{"formula": "δ-AuSn", "sg": "P6₃/mmc", "xc": "DFT-PBEsol", "elastic tensor component C13 [GPa]": 66.21, "elastic tensor component C33 [GPa]": 170.6, "elastic tensor component C44 [GPa]": 28.90}
{"formula": "ZrPtS₄", "sg": "P2/m", "case": "+1.5% biaxial strain parallel to (100), zero out-of-plane strain", "xc": "r2SCAN+D3(BJ)", "average distance from each atom to its closest neighbor [Å]": 2.454, "shortest bond length from S to its first coordination sphere [Å]": 2.427, "d_max from S to its first coordination shell [Å]": 2.569}
{"formula": "SnZrGe₂Si₂N₈", "sg": "Pm", "xc": "r2SCANh", "theoretical energy gap [eV]": 2.96}
{"formula": "GeSb2S2Te2", "sg": "R3m", "case": "+3% biaxial strain in the (0001) plane", "xc": "DFT (LDA)", "remark": "doubtful", "harmonic mean of the directional hole effective masses [m_e]": 0.275}
{"formula": "fluorite-type CoSi₂", "sg": "Fm3̄m", "xc": "DFT-PBE", "lattice parameter a [Å]": 5.358, "density [g/cm^3]": 4.970, "average distance from each atom to its closest neighbor [Å]": 2.320, "experimental value": "a = 5.365 Å, density 4.954 g/cm³ (cubic)"}
{"formula": "SbF₃", "sg": "Fm3̄m", "xc": "DFT-PBE", "theoretical minimum direct band gap [eV]": 3.442}
{"formula": "NiAu2InSn", "sg": "P3m1", "xc": "PET-OMat-S (machine-learned potential)", "ΔEf [eV per atom]": -0.03}
{"formula": "MoSeTe", "sg": "P-6m2", "xc": "DFT-PBE", "remark": "doubtful", "harmonic mean of the directional hole effective masses [m_e]": 0.948}
{"formula": "GeSiSb2O", "sg": "Cc", "case": "-1% uniaxial strain along [001]", "xc": "DFT-PBEsol", "lattice parameter a [Å]": 11.33, "unit-cell parameter b [Å]": 6.428, "c-axis length [Å]": 6.376, "density [g/cm^3]": 5.155, "average distance from each atom to its closest neighbor [Å]": 2.086, "shortest bond length from O to its first coordination sphere [Å]": 1.658}
{"formula": "orthorhombic PtSi", "sg": "Pnma", "case": "-3% (001) biaxial strain", "xc": "PET-OMat-S (machine-learned potential)", "strain energy [meV atom⁻¹]": 25.42, "half-trace of the in-plane stress tensor (compression negative) [GPa]": -8.673}
{"formula": "HfNb₄N₅", "sg": "Immm", "xc": "DFT-PBEsol", "ΔEf [eV per atom]": -1.39}
{"formula": "Ni₄GeSi₃", "sg": "R3", "xc": "DFT-PBEsol", "density [g/cm^3]": 7.044, "average distance from each atom to its closest neighbor [Å]": 2.361, "lattice parameter a [Å]": 6.363, "c-axis length [Å]": 7.899, "Ni-site bond length averaged over the 13 nearest neighbours [Å]": 2.588}